DFT results

* KAgZnTe2 (Pnma, #62), temperature: 300: Boltzmann equation in r2SCAN+rVV10 average lattice thermal conductivity at room temperature from the Boltzmann transport equation with r2SCAN 0.62 W m⁻¹ K⁻¹, smallest eigenvalue of the κL tensor at room temperature (r2SCAN-BTE) 0.50 W m⁻¹ K⁻¹, max-to-min anisotropy ratio of the phonon thermal conductivity at room temperature from r²SCAN BTE calculations 1.50, mean relative phonon linewidth at room temperature (dispersion-corrected r2SCAN) 6.3 %, relative coherence contribution to the lattice thermal conductivity at room temperature (dispersion-corrected r2SCAN) 22 %
* PtHfO4 (Imma), temperature: 300: Boltzmann equation in r2SCAN average lattice thermal conductivity at room temperature from the Boltzmann transport equation with r2SCAN 22.40 W m⁻¹ K⁻¹, smallest eigenvalue of the κL tensor at room temperature (r2SCAN-BTE) 15.20 W m⁻¹ K⁻¹, max-to-min anisotropy ratio of the phonon thermal conductivity at room temperature from r²SCAN BTE calculations 2.28, average relative linewidth ⟨Γ/ω⟩ at room temperature from the r2SCAN phonon Boltzmann equation 0.90 %, relative coherence contribution to the lattice thermal conductivity at room temperature (BTE, r2SCAN) 1.18 %
* Pt3SeS2 (C2/c, #15), temperature: 300: Boltzmann equation in r2SCAN average lattice thermal conductivity at room temperature from the Boltzmann transport equation with r2SCAN 39.11 W m⁻¹ K⁻¹, smallest eigenvalue of the κL tensor at room temperature (r2SCAN-BTE) 37.99 W m⁻¹ K⁻¹, max-to-min anisotropy ratio of the phonon thermal conductivity at room temperature from r²SCAN BTE calculations 1.07, average relative linewidth ⟨Γ/ω⟩ at room temperature from the r2SCAN phonon Boltzmann equation 0.29 %, relative coherence contribution to the lattice thermal conductivity at room temperature (BTE, r2SCAN) 0.30 %
* CdZnSb2 (P212121, #19), temperature: 300: Boltzmann equation in r2SCAN+rVV10 average lattice thermal conductivity at room temperature from the Boltzmann transport equation with r2SCAN 1.12 W m⁻¹ K⁻¹, smallest eigenvalue of the κL tensor at room temperature (r2SCAN-BTE) 0.98 W m⁻¹ K⁻¹, max-to-min anisotropy ratio of the phonon thermal conductivity at room temperature from r²SCAN BTE calculations 1.25, average relative linewidth ⟨Γ/ω⟩ at room temperature from the r2SCAN phonon Boltzmann equation 5.38 %, relative coherence contribution to the lattice thermal conductivity at room temperature (BTE, r2SCAN) 13.22 %
* Sr5Al2Sb6 (Pbam, #55), temperature: 300: Boltzmann equation in r2SCAN+rVV10 average lattice thermal conductivity at room temperature from the Boltzmann transport equation with r2SCAN 1.89 W m⁻¹ K⁻¹, smallest eigenvalue of the κL tensor at room temperature (r2SCAN-BTE) 1.44 W m⁻¹ K⁻¹, max-to-min anisotropy ratio of the phonon thermal conductivity at room temperature from r²SCAN BTE calculations 1.76, average relative linewidth ⟨Γ/ω⟩ at room temperature from the r2SCAN phonon Boltzmann equation 1.40 %, relative coherence contribution to the lattice thermal conductivity at room temperature (BTE, r2SCAN) 9.62 %; vs experiment: Sr5Al2Sb6 (Pnma): thermal conductivity 0.882 W/(m K) (polycrystal, 317 K, less the electrons' part)
* LiBTe2 (I-42d, #122), temperature: 300: Boltzmann equation in r2SCAN+rVV10 average lattice thermal conductivity at room temperature from the Boltzmann transport equation with r2SCAN 6.92 W m⁻¹ K⁻¹, lattice thermal conductivity along the least conductive direction at room temperature (dispersion-corrected r2SCAN) 6.50 W m⁻¹ K⁻¹, max-to-min anisotropy ratio of the phonon thermal conductivity at room temperature from r²SCAN BTE calculations 1.18, average relative linewidth ⟨Γ/ω⟩ at room temperature from the r2SCAN phonon Boltzmann equation 1.75 %, relative coherence contribution to the lattice thermal conductivity at room temperature (BTE, r2SCAN) 1.53 %
* MgHg3As16 (P1, #1), temperature: 300: Boltzmann equation in r2SCAN average lattice thermal conductivity at room temperature from the Boltzmann transport equation with r2SCAN 0.59 W m⁻¹ K⁻¹, smallest eigenvalue of the κL tensor at room temperature (r2SCAN-BTE) 0.48 W m⁻¹ K⁻¹, max-to-min anisotropy ratio of the phonon thermal conductivity at room temperature from r²SCAN BTE calculations 1.48, average relative linewidth ⟨Γ/ω⟩ at room temperature from the r2SCAN phonon Boltzmann equation 2.26 %, relative coherence contribution to the lattice thermal conductivity at room temperature (BTE, r2SCAN) 16.62 %
* CdAl2SnSb4 (I-4, #82), temperature: 300: Boltzmann equation in r2SCAN average lattice thermal conductivity at room temperature from the Boltzmann transport equation with r2SCAN 10.89 W m⁻¹ K⁻¹, smallest eigenvalue of the κL tensor at room temperature (r2SCAN-BTE) 10.05 W m⁻¹ K⁻¹, max-to-min anisotropy ratio of the phonon thermal conductivity at room temperature from r²SCAN BTE calculations 1.13, average relative linewidth ⟨Γ/ω⟩ at room temperature from the r2SCAN phonon Boltzmann equation 0.69 %, relative coherence contribution to the lattice thermal conductivity at room temperature (BTE, r2SCAN) 0.45 %
* HfS3 (P21/m), temperature: 300: Boltzmann equation in r2SCAN+rVV10 average lattice thermal conductivity at room temperature from the Boltzmann transport equation with r2SCAN 12.57 W m⁻¹ K⁻¹, lattice thermal conductivity along the least conductive direction at room temperature (dispersion-corrected r2SCAN) 1.60 W m⁻¹ K⁻¹, max-to-min anisotropy ratio of the phonon thermal conductivity at room temperature from r²SCAN BTE calculations 15.46, mean relative phonon linewidth at room temperature (dispersion-corrected r2SCAN) 1.2 %, relative coherence contribution to the lattice thermal conductivity at room temperature (BTE, r2SCAN) 1.00 %
* GaSi2P (R3m, #160), temperature: 300, grain: 20: Boltzmann equation in r2SCAN average lattice thermal conductivity at room temperature from the Boltzmann transport equation with r2SCAN 62.24 W m⁻¹ K⁻¹, smallest eigenvalue of the κL tensor at room temperature (r2SCAN-BTE) 55.03 W m⁻¹ K⁻¹, max-to-min anisotropy ratio of the phonon thermal conductivity at room temperature from r²SCAN BTE calculations 1.20, average relative linewidth ⟨Γ/ω⟩ at room temperature from the r2SCAN phonon Boltzmann equation 0.47 %, relative coherence contribution to the lattice thermal conductivity at room temperature (BTE, r2SCAN) 0.20 %, average lattice thermal conductivity at room temperature for a grain size of 20 nm (r2SCAN) 8.7 W m⁻¹ K⁻¹
* Ba5Co2N4 (P4/ncc), temperature: 300: Boltzmann equation in r2SCAN (remark: without scattering by spins) average lattice thermal conductivity at room temperature from the Boltzmann transport equation with r2SCAN 1.10 W m⁻¹ K⁻¹, smallest eigenvalue of the κL tensor at room temperature (r2SCAN-BTE) 1.06 W m⁻¹ K⁻¹, max-to-min anisotropy ratio of the phonon thermal conductivity at room temperature from r²SCAN BTE calculations 1.11
* LuS2 (C2/m, #12), temperature: 300: Boltzmann equation in r2SCAN average lattice thermal conductivity at room temperature from the Boltzmann transport equation with r2SCAN 4.81 W m⁻¹ K⁻¹, minimum over directions of the r2SCAN lattice thermal conductivity (LTC) at room temperature 1.41 W m⁻¹ K⁻¹, maximum-to-minimum directional phonon thermal conductivity ratio at room temperature from the r²SCAN functional 4.7, mean relative phonon linewidth at room temperature (r2SCAN) 1.8 %, relative coherence contribution to the lattice thermal conductivity at room temperature (BTE, r2SCAN) 2.58 %
* Rb2NaTlZn6O8 (P21), temperature: 300: Boltzmann equation in r2SCAN average lattice thermal conductivity at room temperature from the Boltzmann transport equation with r2SCAN 1.22 W m⁻¹ K⁻¹, smallest eigenvalue of the κL tensor at room temperature (r2SCAN-BTE) 0.94 W m⁻¹ K⁻¹, max-to-min anisotropy ratio of the phonon thermal conductivity at room temperature from r²SCAN BTE calculations 1.62, mean relative phonon linewidth at room temperature (r2SCAN) 3.6 %, r2SCAN coherence fraction κC/(κP + κC) at room temperature 34 %
* Zn2Pt2SnO8 (Pnnm, #58), temperature: 300: Boltzmann equation in r2SCAN average lattice thermal conductivity at room temperature from the Boltzmann transport equation with r2SCAN 15.73 W m⁻¹ K⁻¹, minimum over directions of the r2SCAN lattice thermal conductivity (LTC) at room temperature 7.64 W m⁻¹ K⁻¹, maximum-to-minimum directional phonon thermal conductivity ratio at room temperature from the r²SCAN functional 3.8, mean relative phonon linewidth at room temperature (r2SCAN) 1.1 %, relative coherence contribution to the lattice thermal conductivity at room temperature (BTE, r2SCAN) 2.18 %
* Cs2KBi (P63/mmc, #194), temperature: 300: Boltzmann equation in r2SCAN+rVV10 average lattice thermal conductivity at room temperature from the Boltzmann transport equation with r2SCAN 0.49 W m⁻¹ K⁻¹, smallest eigenvalue of the κL tensor at room temperature (r2SCAN-BTE) 0.48 W m⁻¹ K⁻¹, max-to-min anisotropy ratio of the phonon thermal conductivity at room temperature from r²SCAN BTE calculations 1.07, average relative linewidth ⟨Γ/ω⟩ at room temperature from the r2SCAN phonon Boltzmann equation 4.69 %, relative coherence contribution to the lattice thermal conductivity at room temperature (BTE, r2SCAN) 13.15 %
* Sn3TeSe2 (Pnma, #62), temperature: 300: Boltzmann equation in r2SCAN+rVV10 average lattice thermal conductivity at room temperature from the Boltzmann transport equation with r2SCAN 1.11 W m⁻¹ K⁻¹, smallest eigenvalue of the κL tensor at room temperature (r2SCAN-BTE) 0.54 W m⁻¹ K⁻¹, max-to-min anisotropy ratio of the phonon thermal conductivity at room temperature from r²SCAN BTE calculations 3.62, average relative linewidth ⟨Γ/ω⟩ at room temperature from the r2SCAN phonon Boltzmann equation 1.88 %, relative coherence contribution to the lattice thermal conductivity at room temperature (BTE, r2SCAN) 10.73 %